Calculated properties

orthorhombic AgGaSSe (space group I2_12_12_1) by HSE06 => computed direct band gap 1.864 eV; vs experiment: AgGaSSe (alloy, I-42d): band gap = 2.33 eV (nanostructure, UV-vis absorption edge extrapolation)
monoclinic GaBrI2 (space group Cm), at the lattice parameters of AlBrI2 by LDA => computed band-gap energy 1.49 eV
rhombohedral RbGaIn2Cl6 (space group R3) by PBEsol => hole conductivity effective mass (directional harmonic mean) 3.953 m₀, single-crystal elastic constant C11 25.47 GPa, single-crystal elastic constant C12 25.22 GPa, single-crystal elastic constant C13 13.35 GPa, single-crystal elastic constant C33 6.24 GPa
hexagonal Mn2Ge (space group P6_3/mmc), under biaxial strain of -0.5% in the (0001) plane by r2SCAN => volume 13.6 Å³/atom
tetragonal Ag2CdI4 (space group I-42m), under biaxial strain of -1.2% in the (100) plane by PBEsol (remark: without LO-TO splitting) => maximum zone-center phonon frequency (no LO-TO splitting) 146 cm-1
trigonal TlCdAsCl6 (space group P312), at the lattice parameters of TlCdSbCl6 by GW (G0W0 from PBEsol) => computed direct band gap 4.706 eV
orthorhombic Si2Ge3C (space group Imm2), under biaxial strain of +1% in the (001) plane by r2SCAN => wavenumber of the lowest-lying optical phonon at the Brillouin zone centre (negative if imaginary) 108.4 cm-1
trigonal Zr2PtS2Se4 (space group P3m1) by HSE06 => computed direct band gap 1.413 eV
Al2W5 (space group R-3m) by PBEsol => bulk modulus 226 GPa
tetragonal AgCuAl2Te4 (space group I-4) by HSE06 => computed direct band gap 2.055 eV
monoclinic CdSiGeO5 (space group C2/c) by MACE-MPA-0 (machine-learned potential) => wavenumber of the lowest-lying optical phonon at the Brillouin zone centre (negative if imaginary) 67.42 cm-1
trigonal BaSi2 by vdW-DF-C09 => average DOS within approximately ±0.4 eV of the Fermi level 0.325 states/eV per atom
monoclinic ordered Sc0.75Ga0.25N (space group C2/m) by HSE06 => computed band-gap energy 1.65 eV
monoclinic MgCdSi2Sb2P2 (space group C2) by PBEsol+D3(BJ) => hole conductivity effective mass (directional harmonic mean) 0.208 m₀, ΔE_mix vs. I-4 MgCdSi2P4 and I-4 MgCdSi2Sb4 42.16 meV atom⁻¹
tetragonal Al4PAsSb2 (space group P-4m2) by PBEsol => single-crystal elastic constant C13 48.44 GPa, single-crystal elastic constant C33 95.44 GPa, single-crystal elastic constant C44 43.59 GPa, νH 0.273, Vickers hardness HV from an empirical formula 5.219 GPa, isotropic aggregate VP 5.415 km/s
monoclinic HfZrSeTe3 (space group Cm) by optB88-vdW => volume 30.5 Å³/atom
orthorhombic Zr5NbC2N4 (space group Amm2) by optB86b-vdW => average DOS within approximately ±0.4 eV of the Fermi level 0.536 states/eV per atom
hexagonal Mg3Y3AgSi2 (space group P-62m) by rSCAN => average DOS within approximately ±0.2 eV of the Fermi level 0.301 states/eV per atom
tetragonal Ga4As2BiP (space group I-4), under biaxial strain of +0.8% in the (110) plane by HSE12s => volume 24.4 Å³/atom
InAl4N5 (space group R3m) by PBEsol => εs 9.5
orthorhombic BaAu2P4 (space group Fddd), (010) in-plane biaxial strain of +2%, no out-of-plane cell relaxation by HISS => computed direct band gap 1.271 eV, strain energy 5.951 meV atom⁻¹, mean in-plane stress (negative in compression) 1.941 GPa
trigonal ordered Sn0.0625Ge0.75Si0.1875 (space group P3m1), under biaxial strain of -1.5% in the (0001) plane by PBEsol => strain energy 5.152 meV atom⁻¹, mean in-plane stress (negative in compression) -2.394 GPa
monoclinic AgCuIn2S2Te2 (space group C2) by HSE06 => hole conductivity effective mass (directional harmonic mean) 0.251 m₀
orthorhombic MnTe (space group Cmc2_1), under biaxial strain of +2.4% in the (100) plane by r2SCAN => volume 32.3 Å³/atom; vs experiment: unstrained MnTe (P63/mmc): volume = 26.62 Å³/atom (diffraction)